## Si9C7 [P3m1]
rev-vdW-DF2 results
volume: 11.6 Å³/atom

## L12 TiPd3, -3.6% axial strain in the [111] direction
rSCAN results
volume: 14.5 Å³/atom
experimental value: unstrained TiPd3 (Pm-3m): volume = 13.94 Å³/atom (diffraction)

## In5N2P2Sb [R3m]
DFT (PBEsol) results
volume: 22.6 Å³/atom

## Ni8Sn3 [C2/m]
DFT (r2SCAN) results
volume: 12.9 Å³/atom